Formula; Symmetry; Case; lab value; Theory; Remark; Result
Co5Al3O9F; Pm, monoclinic; -; -; r2SCAN meta-GGA; -; net spin moment 0.17 μB/atom
cesium strontium iodide; Pm-3m, cubic; -; -; DFT (PBE); -; "Voigt–Reuss–Hill shear modulus 6.07 GPa; E_VRH 15.76 GPa; elastic stiffness constant C11 30.17 GPa; elastic stiffness constant C12 4.44 GPa; elastic stiffness constant C44 3.48 GPa"
Na3Bi; Fm-3m; -; Na3Bi (6-layer polytype, P63/mmc): band gap = 0.07 eV (film, 3 layers, 4.5 K, scanning tunnelling spectroscopy); r2SCAN meta-GGA; -; calculated E_g^dir 0.278 eV
HfZrTi2O8; Cmm2; +1% uniaxial strain along [100], other dimensions held; -; r2SCAN meta-GGA; -; lowest zone-center optical phonon frequency (negative if imaginary) -86.99 cm^-1
zinc monoselenide; -; biaxial ε_∥ = +1%, (111) plane; unstrained ZnSe (F-43m): volume = 22.55 Å³/atom (diffraction); PBE+D3(BJ); -; cell volume per atom 22.9 Å³ per atom
Ge2Si; I-4m2, tetragonal; biaxial ε_∥ = +1%, (110) plane; -; PET-MAD-S 1.6 (machine-learned potential); -; cell volume per atom 22.1 Å³ per atom
NbWCo6; P-6m2, hexagonal; ↑↓↑↓ spin stacking of (0001) planes; -; DFT (PBEsol); -; "DOS within ~0.2 eV of E_F 1.018 states/eV per atom; maximum site-projected spin moment 0.000 μB"
ordered BaZr0.5Ti0.5O3; Amm2, orthorhombic; under biaxial strain of +3% in the (001) plane, other dimensions fixed; -; HSE06 hybrid DFT; -; calculated E_g^dir 4.619 eV
CaTaNb2O6; Amm2; -3% biaxial strain in the (100) plane; -; CHGNet 0.3.0 (machine-learned potential); -; "energy relative to the unstrained structure 24.95 meV/atom; average in-plane stress (σ_xx + σ_yy)/2 (tensile > 0) -9.299 GPa"
zinc-blende CdSe; F-43m; -; CdSe (P63mc): longitudinal speed of sound = 3.57 km/s (single crystal, low temperature, resonant Brillouin scattering), transverse speed of sound = 1.54 km/s (single crystal, 300 K, piezoelectrically active shear mode), Debye temperature = 181 K; PET-OMAD-S (machine-learned potential); -; "longitudinal sound velocity v_l (polycrystalline) 3.534 km s⁻¹; aggregate shear-wave velocity V_S 1.605 km s⁻¹; Debye temperature derived from elastic moduli 177.1 K"
ordered Sn0.2Si0.8C; R3m, rhombohedral; external pressure of 9 GPa; -; PBE0+D3(BJ)-ATM; -; calculated E_g^dir 4.273 eV
InAlGa2N3P; Pm, monoclinic; -; -; r²SCAN+rVV10; doubtful: the gap is so narrow that the bands may be crossed or inverted; calculated energy band gap 0.08 eV
Ti2W3CN4; P3m1, trigonal; -; -; revPBE; doubtful: it includes the strain energy of another functional's geometry; ΔE_f -0.64 eV atom⁻¹
C15 HfZn2; -; [001], [110] shear strain component = +1.5%; -; DFT (PBEsol); -; "DOS within ~0.2 eV of E_F 1.123 states/eV per atom; energy relative to the unstrained structure 0.701 meV/atom; tangential stress 0.984 GPa"
ordered Hf0.25Zr0.5Ti0.25Si; Pm, monoclinic; biaxial ε_∥ = -1%, (001) plane; -; r2SCAN meta-GGA; -; cell volume per atom 16.5 Å³ per atom
pilsenite (Bi4Te3); -; biaxial ε_∥ = +1.5%, (0001) plane; -; GFN1-xTB (tight binding); -; "energy relative to the unstrained structure 2.319 meV/atom; average in-plane stress (σ_xx + σ_yy)/2 (tensile > 0) 0.819 GPa"
chalcopyrite silver selenogallate; I-42d, tetragonal; ε_[100] = +1.6%, uniaxial; -; DFT (PBEsol); -; "energy relative to the unstrained structure 0.673 meV/atom; applied uniaxial stress (σ > 0 for tension) 0.573 GPa"
Ti2NbVO8; Pmmm, orthorhombic; biaxial ε_∥ = -1.5%, (001) plane; -; PET-OMat-S (machine-learned potential); -; "energy relative to the unstrained structure 8.687 meV/atom; average in-plane stress (σ_xx + σ_yy)/2 (tensile > 0) -8.599 GPa"
Li2La; Fd-3m, cubic; -; -; WC; without LO-TO splitting; highest Γ-point phonon frequency 373 cm^-1
copper dichloride; -; sheet, +3% in-plane uniaxial strain perpendicular to the shortest lattice vector; -; HSE06 hybrid DFT; -; maximum site-projected spin moment 0.586 μB
CoAgCu2; R3m; -; -; SevenNet-l3i5 (machine-learned potential); -; cell volume per atom 13.4 Å³ per atom
ordered Ge1.5Si1.5N4; C2, monoclinic; biaxial ε_∥ = +0.75%, (010) plane; -; HSE06@PBE; -; calculated E_g^dir 4.121 eV
MoSeTe; P-6m2, hexagonal; -; -; DFT-LDA; doubtful; CBM effective mass 0.48 m_0
Fe7Co5Ni2; Cmmm, orthorhombic; -; -; DFT (PBE); -; cell volume per atom 11.5 Å³ per atom